v2-sregTM gives B20 MnSi (+2.25% biaxial strain in (001), no Poisson relaxation) a D(E) averaged from about 0.2 eV below to about 0.2 eV above EF of 0.621 states/eV per atom, a spin polarization near EF of 11.03 % and a largest on-site spin moment of 2.041 μ_B. When unstrained MnSi (cubic B20, P213) is measured, the ordered moment is 0.4 μB (for Mn, 0 K).
HISS+SOC gives HfRu3B (Pm-3m) a D(E) averaged from about 0.2 eV below to about 0.2 eV above EF of 0.221 states/eV per atom.
HSE06 predicts that AgIr2Sn2 (P-3m1) has a D(E) averaged from about 0.2 eV below to about 0.2 eV above EF of 0.420 states/eV per atom.
PBEsol predicts that Mn4Pd3Fe (P4/mmm) has a D(E) averaged from about 0.2 eV below to about 0.2 eV above EF of 0.669 states/eV per atom, a spin polarization near EF of 26.56 %, a polycrystalline shear modulus in the Voigt-Reuss-Hill approximation of 73.13 GPa, a Hill-averaged Young's modulus of 190.8 GPa, an elastic constant C11 of 245.7 GPa and an elastic constant C12 of 88.03 GPa.
HSE06+D3(BJ) gives TiMoSSe3 (P3m1) a D(E) averaged from about 0.2 eV below to about 0.2 eV above EF of 0.146 states/eV per atom.
optB88-vdW gives Ba2CaScSb2 (P-4m2) a D(E) averaged from about 0.2 eV below to about 0.2 eV above EF of 1.510 states/eV per atom, a polycrystalline shear modulus in the Voigt-Reuss-Hill approximation of 13.00 GPa, a Hill-averaged Young's modulus of 33.67 GPa, an elastic constant C11 of 52.18 GPa, an elastic constant C12 of 23.27 GPa and an elastic constant C13 of 17.79 GPa.
HSE06 gives YAg (Pm-3m) a D(E) averaged from about 0.2 eV below to about 0.2 eV above EF of 0.535 states/eV per atom and a Fermi-surface average of vF of 6.799 10⁵ m/s.
r2SCAN gives C15 Cr2Zr (Fd-3m) a D(E) averaged from about 0.2 eV below to about 0.2 eV above EF of 0.634 states/eV per atom.
LDA gives GeSiCSn (P3m1) a D(E) averaged from about 0.2 eV below to about 0.2 eV above EF of 0.058 states/eV per atom.
r²SCAN+D3(BJ) gives InAlSe2Te (Cm) (biaxially strained by +0.8% in the (001) plane) a D(E) averaged from about 0.2 eV below to about 0.2 eV above EF of 0.035 states/eV per atom, a strain energy of 1.256 meV per atom and an average in-plane stress (tensile positive) of 0.961 GPa.
PBEsol predicts that Hf4C2SbTe (P-6m2) (remark: doubtful: the average over energy may be far from the value at the Fermi level itself, and can even change the other way) has a D(E) averaged from about 0.2 eV below to about 0.2 eV above EF of 0.338 states/eV per atom.
MS2 gives La4PdAg3 (P4/mmm) a D(E) averaged from about 0.2 eV below to about 0.2 eV above EF of 1.058 states/eV per atom.
HSE06 predicts that AlB2-type ScB2 (P6/mmm) has a D(E) averaged from about 0.2 eV below to about 0.2 eV above EF of 0.220 states/eV per atom and a Fermi-surface average of vF of 7.421 10⁵ m/s.
PBEsol predicts that CdSb2 (I4122) has a D(E) averaged from about 0.2 eV below to about 0.2 eV above EF of 0.135 states/eV per atom, a polycrystalline shear modulus in the Voigt-Reuss-Hill approximation of 14.67 GPa, a Hill-averaged Young's modulus of 38.70 GPa, an elastic constant C11 of 39.47 GPa, an elastic constant C12 of 31.03 GPa and an elastic constant C13 of 30.79 GPa.
BLYP gives Mn3ZnC (Pm-3m) (biaxially strained by +2.4% in the (110) plane) a D(E) averaged from about 0.2 eV below to about 0.2 eV above EF of 0.724 states/eV per atom, a spin polarization near EF of -44.28 % and a largest on-site spin moment of 2.606 μ_B. As measured, unstrained Mn3ZnC (Pm-3m) has an ordered moment of 1.3 μB (powder, for Mn, 295 K, neutron diffraction).
WC predicts that MoPt4 (I4/m) (+1% biaxial strain in (001), no Poisson relaxation) has a D(E) averaged from about 0.2 eV below to about 0.2 eV above EF of 0.951 states/eV per atom.
PBEsol predicts that Zr2PdSb3 (P-4m2) (+3% biaxial strain in (001), no Poisson relaxation) has a D(E) averaged from about 0.2 eV below to about 0.2 eV above EF of 0.568 states/eV per atom, a strain energy of 28.50 meV per atom and an average in-plane stress (tensile positive) of 6.537 GPa.
HSE06 gives TiNbN2 (Pmma) a D(E) averaged from about 0.2 eV below to about 0.2 eV above EF of 0.342 states/eV per atom.
r2SCAN predicts that Ba2AgCu2 (R-3m) (remark: doubtful) has a D(E) averaged from about 0.2 eV below to about 0.2 eV above EF of 0.620 states/eV per atom.
PBEsol predicts that zinc-blende SnGe (+4.5% biaxial strain in (001), no Poisson relaxation) has a D(E) averaged from about 0.2 eV below to about 0.2 eV above EF of 0.099 states/eV per atom, a direction-averaged ωp of 1.632 eV, a basal-plane Drude plasma energy ħω_p of 1.664 eV, a ħω_p,c of 1.566 eV, a mean ρ0 × λ over crystal directions of 124.4 10⁻¹⁶ Ω m² and a ρλ perpendicular to the c-axis of 119.8 10⁻¹⁶ Ω m².
PBEsol gives YScZnAg (F-43m) a D(E) averaged from about 0.2 eV below to about 0.2 eV above EF of 0.942 states/eV per atom, a Fermi-surface average of vF of 3.344 10⁵ m/s, a direction-averaged ωp of 4.271 eV and a mean ρ0 × λ over crystal directions of 11.59 10⁻¹⁶ Ω m².
r²SCAN+SOC gives Mg3PtPd2 (P4/mmm) (remark: doubtful) a D(E) averaged from about 0.2 eV below to about 0.2 eV above EF of 0.211 states/eV per atom.
HSE06 predicts that CdZnGe2Bi4 (I-4) (-3% biaxial strain in the (001) plane) has a D(E) averaged from about 0.2 eV below to about 0.2 eV above EF of 0.041 states/eV per atom, a strain energy of 10.74 meV per atom and an average in-plane stress (tensile positive) of -1.783 GPa.
HSE06 gives La2AsTe (R-3m) a D(E) averaged from about 0.2 eV below to about 0.2 eV above EF of 0.365 states/eV per atom, a Fermi-surface average of vF of 6.437 10⁵ m/s, a polycrystalline shear modulus in the Voigt-Reuss-Hill approximation of 35.90 GPa, a Hill-averaged Young's modulus of 90.74 GPa, an elastic constant C11 of 110.4 GPa and an elastic constant C12 of 33.19 GPa.